Compound & Space group & System & Functional & Remark & Result & observed \\
\hline
LiYMgB2N4 & P2/m & - & PBEsol ΔSCF, scaled to measurement & - & estimated energy of Ce³⁺'s lowest 4f-5d absorption 2.46 eV & - \\
C14 FeBe2 & P63/mmc & - & r2SCAN & - & largest atomic moment 2.39 μB; magnetisation 0.96 T; size of the spin polarisation at Fermi level 1 %; lead of parallel spins over the best other order 123 meV per magnetic atom & net moment = 0.647 μB/atom (at 5 K, by magnetisation measurements) \\
Pt4Zn11Al & I4/mmm & - & PBEsol & - & energy of formation -0.4 eV per atom & - \\
TiPt2Cd(010) surface & Pmmn & - & r2SCAN & - & surface energy 1.3 J/m² & - \\
Ga4SnSb2Te & I-42m & - & HSEsol & - & net moment 0.0 μB per atom & - \\
Pt5Cu2Si & Pbam & - & r2SCAN & - & volume 14 Å³ per atom & - \\
NaTaSeS & P63mc & - & r2SCAN+rVV10 & - & energy of formation -1.2 eV per atom & - \\
Sr2AgO3(112) surface & Immm & - & r2SCAN & - & surface energy 0.9 J/m² & - \\
Bi2O(SeO3)(SeO4) & C2/c & - & r2SCAN+rVV10 & - & share of the positive part of the expansion at 300 K that modes with a negative Grüneisen parameter cancel, by r2SCAN 0.00 % & - \\
CuAl5Te8 & C2 & - & r2SCAN+rVV10 & - & volume 30 Å³ per atom & - \\
Zr3AlGe2Si3(021) surface & Cmcm & - & r2SCAN & - & work function 4.6 eV & - \\
Pt6Ag2Sn8H & Amm2 & spin-restricted & r2SCAN & - & density 11.38 g/cm³; cohesive energy 4.34 eV/atom; states at Fermi level 0.334 per eV per atom & - \\
ordered Sn0.125Ge0.625Si0.25 & I-4 & - & HSE06 & - & energy of formation 0.0 eV per atom & - \\
Ca2MgTiO5 & Ima2 & - & SCAN & - & energy of formation -3.3 eV per atom & - \\
Ra2CdO3 & Cmc21 & gap: HSE06 & the Bethe-Salpeter equation (on r2SCAN's bands) & - & binding energy of the lowest singlet exciton by the Bethe-Salpeter equation 0.264 eV; height of the first bright exciton above the lowest singlet 259 meV; separation of the lowest singlet from the first that isn't dark 0.000 meV; height of the lowest singlet exciton above the lowest triplet 78.8 meV & - \\
Heusler Co2NbAl & - & - & r2SCAN & - & shear modulus 111 GPa; Young's modulus 282 GPa & - \\
KFeO2 (potassium ferrite) & C2/c & - & r2SCAN+U & - & net moment 0.0 μB per atom & - \\
Cd3Te2Br2 & P42/nmc & - & G0W0@r2SCAN (with r2SCAN's spin-orbit coupling added) & - & calculated least direct gap by G0W0 with spin-orbit coupling 2.11 eV; calculated excess of the least direct gap over the band gap by G0W0 with spin-orbit coupling 0.00 eV & - \\
Ba2Au12Ge7(3-2-11) surface & P-3 & - & r2SCAN & - & surface energy 0.6 J/m² & - \\
Mo3NiPt2 & Pmma & - & PBEsol, Reuss's bound at 300 K & - & Reuss bulk modulus at 300 K by PBEsol 281.0 GPa & - \\
cadmium silicon phosphide chalcopyrite & - & neutral missing cadmium atom, Cd-rich conditions & r2SCAN & - & defect formation energy 3.2 eV & - \\
Pt4Ag3In & R-3m & (10-11) surface, slab: large & r2SCAN & - & adsorption energy of H2O by r2SCAN -0.40 eV; adsorption energy of NH3 by r2SCAN -0.76 eV; adsorption energy of H2O less that of NH3 by r2SCAN 0.36 eV & - \\
LiZnGaAs2 & P-4m2 & - & G0W0@r2SCAN (with r2SCAN's spin-orbit coupling added) & - & calculated least direct gap by G0W0 with spin-orbit coupling 1.07 eV; calculated excess of the least direct gap over the band gap by G0W0 with spin-orbit coupling 0.00 eV & - \\
ScTiTaOs4Al & P4/mmm & (111) surface & PBEsol & - & surface energy 3.0 J/m² & - \\
LiScTe2 & R-3m & - & r2SCAN & - & net moment 0.0 μB per atom & - \\
ordered Hf0.25Ti0.75O2 & C222 & - & HSE06 & - & calculated band gap 3.8 eV & - \\
BaCa2(O2)3 & P-1 & - & r2SCAN & - & volume 14 Å³ per atom & - \\
SiC (silicon carbide) & Pnnm & - & r2SCAN & - & electrons' distance to the next band at their edge 0.83 eV; holes' least distance to the next band, among the states near their edge 0.00 eV; hole mass in the lightest direction 0.79 mₑ; hole mass in the heaviest direction 1.87 mₑ; distance from the holes' edge to the other spin's 0.00 eV; holes' distance to the next band at their edge 0.00 eV & SiC (4H, P63mc): hole mass = 1 m_e (300 K) \\
fluorite-type mercuric fluoride & - & - & r2SCAN & - & energy of formation -1.6 eV per atom & formation enthalpy = -418 kJ/mol, or -1.44 eV/atom (298 K) \\
Co2FeSi & Fm-3m & (110) surface & PET-MAD, on structures that it relaxed and DFT didn't & on (110), next to Co and Fe & barrier to splitting adsorbed CO by a learned potential, which relaxed the structures 1.87 eV; transition-state energy for splitting CO by a learned potential, which relaxed the structures -0.48 eV & - \\
NaAg2Mg2Ga3S8 & P2 & start: r²SCAN & G0W0@r2SCAN & - & least direct gap by G0W0 from r2SCAN 3.20 eV; excess of the least direct gap over the band gap by G0W0 from r2SCAN 0.09 eV & - \\
PtZnAl4As4 & I-4 & - & HSE06 & - & calculated least direct gap 1.41 eV & - \\